Li2GaAlGe2 [R3m, #160], +3.6% shear, axes [11-20] and [0001] by SevenNet-l3i5+D3(BJ) (machine-learned potential) (remark: without LO-TO splitting) => top optical phonon 349 cm⁻¹
4H-Ge [P63/mmc] by DFT (PBEsol) (remark: without LO-TO splitting) => top optical phonon 283 cm⁻¹ [observed: Ge (diamond cubic, Fd-3m): highest zone-centre phonon = 300.5 cm⁻¹ (300 K, micro-Raman spectroscopy)]
SrCd2F6 [P-3m1, #164] by SevenNet-l3i5 (machine-learned potential) (remark: without LO-TO splitting) => top optical phonon 343 cm⁻¹
Nb3VC2 [P3m1, #156], +4.5% shear, axes [1-100] and [11-20] by MACE-MPA-0 (machine-learned potential) (remark: without LO-TO splitting) => top optical phonon 580 cm⁻¹